Simulation summary

Crystal	Symmetry	Case	experimental value	Theory	Remark	Result
Ni5GaP	P4/mmm	+1.6% biaxial strain in the (100) plane, other dimensions held	-	SCAN+rVV10	-	theoretical band gap 0.0 eV
Zr₃GeO₈	I-42m	-	-	DFT-HSE06	-	electron effective mass 1.23 m_e
C16H11BrO	P1	-	-	rVV10	without LO-TO splitting	highest zone-center phonon 3149 cm-1
TiPt₂Se₃Te₃	P3m1	-	-	HSE06+D3(BJ)	-	density of states within about 0.2 eV of the Fermi level 0.186 states/eV per atom
CoFe₂Se₄	C2/m	-	-	PET-OMat-S (machine-learned potential)	-	formation energy -0.2 eV/atom
C₁₈H₁₀Cl₂O₂S₂	P-1	at 1.5 GPa	-	r2SCAN+D4	doubtful	electron effective mass 4.90 m_e
Sc₅Ag₄Zn	P4/mmm	-	-	optB86b-vdW	-	theoretical band gap 0.0 eV
Pb₂Ge₃O₈	C2/m	-	-	SevenNet-l3i5 (machine-learned potential)	without LO-TO splitting	highest zone-center phonon 650 cm-1
Sr₃CoZnO₆	R-3c	spins alternating (0001) planes	-	DFT-r2SCAN	-	density 5.660 g/cm³; mean distance to the nearest neighbour 2.096 Å
cubic TiAl₃	-	+1.5% biaxial strain in the (001) plane	unstrained TiAl3 (phase not stated): band gap = 0 eV (metallic, no gap)	MN15-L	-	theoretical band gap 0.0 eV
MgLa₂ZrO₆	R-3	-	-	BLYP	-	theoretical band gap 4.3 eV
TiVCr₂N₄	P2/m	-	-	DFT-HSE06	doubtful	theoretical band gap 0.0 eV
Ag₂MoBr₆	R-3	+0.5% uniaxial strain along [11-20]	-	rev-vdW-DF2	-	volume 27 Å³/atom
MoNi₂Cu	I4/mmm	-	-	DFT-PBEsol	-	theoretical band gap 0.0 eV
MnRu3	Pmmn	-2.4% biaxial strain in the (001) plane	-	DFT-r2SCAN	-	lattice constant a 4.083 Å; lattice constant b 5.192 Å; lattice constant c 4.698 Å; density 11.94 g/cm³; mean distance to the nearest neighbour 2.529 Å; shortest distance from Mn to its first shell of neighbours 2.519 Å
Pb₃HgTe₄	P4/mmm	at 6 GPa	-	rMS-RPBEl	-	reflectance at 589 nm 67.58 %; extinction coefficient at 589 nm 4.941; refractive index at 193 nm 1.421; extinction coefficient at 193 nm 1.684
As₂Se₃	-	nanosheet	-	DFT-r2SCAN	-	electron affinity 4.4 eV
Al₃Co₂Cu₂	I4/mmm	at 3 GPa	-	SevenNet-l3i5 (machine-learned potential)	-	volume 12 Å³/atom
NbO	Pm-3m	-	volume = 12.44 Å³/atom (diffraction)	AM05	-	volume 12 Å³/atom
Ca3Ni8Sn	R3m	at 5 GPa	-	SOGGA	-	density of states within about 0.4 eV of the Fermi level 0.781 states/eV per atom
BaSr₃Pt₄Te₄	C2/m	-1% uniaxial strain along [010]	-	DFT-HSE06	-	theoretical band gap 0.0 eV
RuZn	Pm-3m	-	-	optB88-vdW	-	density of states within about 0.2 eV of the Fermi level 1.602 states/eV per atom; mean Fermi velocity 3.610 10⁵ m/s; largest spin moment on one atom 0.015 μB
Sb₂CrO₂S₃	I4/mmm	spins alternating (101) planes	-	HISS	-	magnetic moment 0.0 μB/atom
K₆ZnCdH₁₀	I-42m	+2% biaxial strain in the (001) plane	-	DFT (LDA)	-	theoretical smallest direct gap 3.341 eV